With AM05, we obtain for 6H-SiC (P63mc) a cell volume per atom of 10.4 Å³/atom. When it is measured, the volume is 10.36 Å³/atom (6-layer polytype, diffraction). Calculations on SnGe (R-3m) (+3% biaxial strain in the (0001) plane) with PET-MAD-S 1.6 (machine-learned potential) yield an energy relative to the unstrained structure of 13.28 meV atom⁻¹ and an average in-plane stress (tensile positive) of 2.409 GPa. Calculations on Co3Ir (P4/mmm) with vdW-DF-cx yield a DOS near EF (about ±0.2 eV) of 1.394 states/eV per atom, an average band velocity magnitude at EF of 2.940 10⁵ m/s, an electron spin polarization in an energy window around EF of -15.18 % and a maximum spin magnetic moment on a single atom of 1.586 μ_B. Calculations on Sc2AlP3 (P-6m2, no. 187) (P = 10 GPa) with LDA (VWN) yield a calculated energy band gap of 0.00 eV. Calculations on Ti3CN2 (I4/mmm, no. 139) (using the Hf3CN2 cell parameters) with WC yield a DOS near EF (about ±0.2 eV) of 0.442 states/eV per atom. With PET-OMAD-S+D3(BJ) (machine-learned potential), we obtain for WMo3S8 (P-6m2, no. 187) a bulk modulus K of 82 GPa. With PBEsol, we obtain for Ta2MoTiSi4 (Pmm2, no. 25) a DOS near EF (about ±0.2 eV) of 0.428 states/eV per atom. With CHGNet 0.3.0 (machine-learned potential), we obtain for AsTe (Fm-3m, no. 225) (uniaxial strain ε = +1.6% along [111]) an energy relative to the unstrained structure of 0.447 meV atom⁻¹ and a uniaxial normal stress (compression negative) of 0.366 GPa.